Simulation summary

Cd3SSeTe (P3m1), (11-20) surface, 6.5 Å film; HSE06; calculated electronic band gap 2.42 eV
cubic ordered Nb0.5Ta0.5Mo (Fm-3m); PBE; calculated electronic band gap 0.00 eV
rhombohedral elemental silver(0001) (R-3m), 4.9-Å-thick slab; PBEsol; calculated electronic band gap 0.00 eV; vs experimental value: bulk Ag (Fm-3m): band gap 0 eV (a metal, no gap)
rhombohedral ordered Cd0.5Zn0.5Se(11-20) (R3m), 16.8-Å-thick slab; HSE06@PBE; calculated electronic band gap 1.94 eV; vs experimental value: bulk Cd0.5Zn0.5Se (alloy, F-43m): band gap 2.1 eV (experimental value quoted from Adachi's 2009 compilation)
orthorhombic stannous oxide (Pmn2_1); HSEsol; calculated electronic band gap 2.13 eV; vs experimental value: SnO (P4/nmm): band gap 0.7 eV (indirect, approximate)
wurtzite indium(III) arsenide(11-20), 10.7-Å-thick slab; LDA; calculated electronic band gap 0.88 eV; vs experimental value: InAs (wurtzite, P63mc): band gap 0.44 eV (nanostructure, 300 K, polarized photocurrent spectroscopy)
tetragonal RuRh2PtAl4 (P4mm); PBEsol; calculated electronic band gap 0.00 eV
NaHg, (001)-oriented film, around 8 angstroms thick, outermost mercury swapped out for lead; r2SCAN; calculated electronic band gap 0.00 eV
monoclinic cesium strontium chloride (Cm); GW (G0W0@PBE); calculated electronic band gap 7.61 eV
rhombohedral ordered In0.5Al0.5GaO3 (R3); RPBE; calculated electronic band gap 2.42 eV
In9Ga3Se6Te5S (P31m); PBE+D3 (remark: doubtful: the gap is so narrow that the bands may be crossed or inverted); calculated electronic band gap 0.08 eV
orthorhombic ordered W0.5Mo0.5Ge0.5Si1.5 (Amm2); r2SCAN; calculated electronic band gap 0.00 eV
Na4ZnCdS4 (I222), (001) surface, 10.9 Å film; HSE06@PBE; calculated electronic band gap 3.14 eV
rhombohedral ordered Sn0.5Ge0.5S0.5Te0.5(11-20) (R3m), 8.3-Å-thick slab; LDA; calculated electronic band gap 0.64 eV
monoclinic ordered RuGe0.5Si0.5(100) (P2_1), 9.6-Å-thick slab; PBEsol; calculated electronic band gap 0.00 eV; vs experimental value: bulk RuGe0.5Si0.5 (alloy, P213): band gap 0.2 eV (electrical transport)
orthorhombic Ga2AlAsSb2 (Imm2); HSE06@PBE; calculated electronic band gap 0.80 eV